First-principles data

Within rVV10, WMoO4 (R3m, rhombohedral) is found to have a hole mass (harmonic mean over directions) of 0.475 m_e, a shear modulus (Hill average) of 59.54 GPa, a Young's modulus (Hill average) of 150.9 GPa, an elastic constant C11 of 482.0 GPa and an elastic constant C12 of 166.5 GPa. KLi4CuO2Se (P4/mmm, tetragonal) was studied in DFT-PBEsol, where its lowest optical phonon at the zone centre (negative if imaginary) equals 56.07 cm⁻¹, its mean electronic relative permittivity equals 4.024 and its long-wavelength refractive index (mean over directions) equals 2.006. Within DFT (r2SCAN), TiRuAl2 (F-43m, cubic) is found to have a calculated smallest direct gap of 0.620 eV. B4AlSb3As2 (Imm2, orthorhombic) (ε_[001] = +0.75%, uniaxial) was studied in r2SCAN+rVV10, where its density of states within about 0.2 eV of the Fermi level equals 0.063 states/eV per atom. Cd3MgSe3Te (P3m1, trigonal) was studied in DFT-PBEsol (remark: doubtful), where its static dielectric constant equals 10.2. MnInCd (Pmmm) was studied in DFT (r2SCAN), where its formation energy equals 0.01 eV per atom. Within PET-OMat-S (machine-learned potential), cubic magnesium dioxide is found to have a mean lattice thermal conductivity at 300 K of 28.69 W/(m K) and a mean lattice thermal conductivity at 300 K with a single isotope of each element of 29.98 W/(m K). HfMn3P2 (I4mm, tetragonal) was studied in DFT-PBEsol, where its volume equals 13.0 Å³ per atom. Within r2SCAN-L, rock salt indium monoarsenide is found to have a volume of 23.3 Å³ per atom. In experiments on InAs (F-43m), the volume is 27.79 Å³/atom (diffraction). Ca2SrWO6 (C2/m, monoclinic) was studied in hybrid DFT (HSE06), where its elastic Debye temperature equals 406.0 K. Within DFT (r2SCAN), Ir2PdSi2 (P4/mbm, tetragonal) is found to have a phonon-limited resistivity at 300 K of 21.3 μΩ cm. Within DFT-PBEsol, La2Pt2Zn (Immm, orthorhombic) is found to have a lattice constant a of 4.506 Å, a lattice constant b of 5.696 Å, a lattice constant c of 8.582 Å, a density of 11.06 g/cm³ and a mean distance to the nearest neighbour of 2.803 Å.